Computed values

rock-salt BaSe (space group #225)
functional: r²SCAN+rVV10
cohesive energy: 4.86 eV per atom
lab value: cohesive energy 191 kcal/mol (298 K)

rock-salt EuSe (space group Fm-3m)
functional: r²SCAN+D4
volume: 28.4 Å³/atom
lab value: volume 29.66 Å³/atom (diffraction)

dimorphite (As$_4$S$_3$)
functional: BEEF-vdW
bulk modulus: 4 GPa
lab value: bulk modulus 17 GPa (dimorphite, static compression)

3C-GaP
functional: r²SCAN+rVV10
highest phonon at Γ with LO-TO splitting: 400 cm⁻¹
LO phonon at Γ: 400 cm⁻¹
lab value: zone-centre LO phonon 403 cm⁻¹ (300 K, Raman)

kamiokite (Fe$_2$Mo$_3$O$_8$)
functional: optB86b-vdW
lattice constant a: 5.787 Å
lattice constant c: 9.837 Å
lab value: a = 5.773, c = 10.054 Å (diffraction)

InCl$_3$ (space group #12)
functional: B3LYP
remark: it relaxed far from the starting structure
energy of formation: -1.23 eV/atom
lab value: formation enthalpy -128.5 kcal/mol (298 K)

cubic Y$_2$O$_3$, on the r2SCAN structure
functional: G0W0 from HSE06
calculated band gap: 6.65 eV
lab value: band gap 5.6 eV (approximate)

CaSi2B2O8 (space group Pnma)
functional: revPBE+D3
energy of formation: -2.71 eV/atom

AlB2-type CrB2 (space group P6/mmm)
functional: AM05
remark: in its own antiferromagnetic order
net moment: 0.00 μB/atom

Li3BO3 (space group P21/c)
functional: BLYP
static permittivity: 7.5
lab value: static permittivity 5 (ceramic, microwave frequency)

CeNiC$_2$ (space group #38)
functional: GGA-PBE
energy of formation: -0.23 eV/atom

hcp Ru
functional: LAK
volume: 14.0 Å³/atom
lab value: volume 13.55 Å³/atom (diffraction)